* Pb3SnGe4Te8 (Cm): hybrid DFT (HSE06) calculated band gap 0.89 eV
* half-Heusler zirconium nickel stannide: hybrid DFT (HSE06) calculated band gap 0.59 eV; vs observed: band gap = 0.46 eV (activation of high-temperature resistivity)
* Pb4La2O7 (P-1): hybrid DFT (HSE06) calculated band gap 3.41 eV
* gadolinium digermanate (P1): hybrid DFT (HSE06) calculated band gap 5.21 eV
* IrBeB3 (Pmn21): hybrid DFT (HSE06) calculated band gap 1.97 eV
* SnSe2 (P-3m1): hybrid DFT (HSE06) calculated band gap 1.43 eV; vs observed: band gap = 1.2 eV (300 K, optical absorption)
* PbBiAuS3 (R3m): hybrid DFT (HSE06) calculated band gap 1.29 eV
* CsSi8H (P21/m): hybrid DFT (HSE06) calculated band gap 1.45 eV
* PdSiSe (Pca21): hybrid DFT (HSE06) calculated band gap 0.44 eV
* Li2Ca7Mg12P12S2 (P3m1): hybrid DFT (HSE06) calculated band gap 1.45 eV
* zinc selenate (I-4): r²SCAN+rVV10 calculated band gap 3.85 eV
* LaPtRh2O6 (Cmmm): DFT (r2SCAN) calculated band gap 0.00 eV
* ZnWO4 (P2/c): r²SCANh calculated band gap 4.20 eV
* Cs4CdGa12Bi6P4 (I-43m): hybrid DFT (HSE06) calculated band gap 0.63 eV
* Ag4Au4Cd (I4/mmm): DFT (r2SCAN) calculated band gap 0.00 eV
* CuAu-ordered InGaP2 (P-4m2): hybrid DFT (HSE06) calculated band gap 1.75 eV; vs observed: In0.5Ga0.5P (alloy): band gap = 1.99 eV (13 K, direct)